Calculated properties

Task: estimate the RPBE result for v_Ge^0 (site 3 of 3) in ordered Ge1.5Si1.5N4 (Pm, #6) (simulation box of 28 atoms).
Answer: M_tot per cell 4 μB and maximum local spin moment 0.349 μB

Q: What does DFT-PBE give for v_O^0 (site 2 of 6) in ordered Hf0.25Zr0.75O2 (Pmm2, #25) (simulation box of 24 atoms)?
A: The maximum host-atom displacement Δr_max is 0.222 Å.

Q: What does DFT-PBEsol give for Si?
A: The theoretical largest gap near E_F is 0.494 eV and the theoretical energy of the lowest unoccupied state relative to the highest occupied state is 0.494 eV.
Experiment gives Si (Fd-3m) a band gap of 1.12 eV (diamond cubic, 300 K, absorptance spectroscopy with Tauc analysis).

Q: What does optB88-vdW give for the (101) surface of AuTl2 (I4/mcm) (11.4 Å film) (remark: doubtful: it includes the strain energy of another functional's geometry)?
A: The γ_surf is 0.5 J m⁻².

Task: estimate the DFT-PBE result for v_Sc^0 in rock salt SSc (Fm-3m, #225) (simulation box of 32 atoms).
Answer: density of states within about 0.4 eV of the Fermi energy 0.505 states/eV per atom

Q: What does MEAM (force field) give for Ni3Pd2 (Immm, #71) (remark: without LO-TO splitting)?
A: The top zone-centre optical mode is 270 1/cm.

Q: What does DFT-PBEsol give for AlGaIn2N4 (P-42m, #111)?
A: The volumetric mass density is 6.087 g/cm3, the average nearest-neighbour interatomic distance is 1.980 Å, the a-axis length is 4.687 Å, the length of lattice vector c is 4.748 Å, the In–neighbour distance averaged over the 4 closest atoms is 2.140 Å and the Ga–neighbour distance averaged over the 4 closest atoms is 1.976 Å.

Task: estimate the vdW-DF2 result for a M'-type O4TaY(010) slab (d_slab = 5.4 Å).
Answer: ionisation energy 7.8 eV